formula; space group; case; functional; remark; result; observed
Ti2NbN3; #139; -; DFT-PBE; -; E_f -1.49 eV/atom; -
Fe7Co4Ni3; #123; -; DFT-PBEsol; -; "length of lattice vector a 2.854 Å; lattice constant c 18.89 Å"; -
InGaPAs; #156; -; DFT (r2SCAN); doubtful: it includes the strain energy of another functional's geometry; E_f -0.40 eV/atom; -
MgZn3O4; #221; neutral Zn-site vacancy, 32-atom cell; DFT-PBE; doubtful: the moment doesn't fit the electron count, so bands are partly filled on this k-mesh; "calculated widest gap in the density of states around EF 1.561 eV; calculated occupied-unoccupied gap 0.000 eV"; MgZn3O4 (alloy, P63mc): band gap 3.83 eV (film, optical absorption)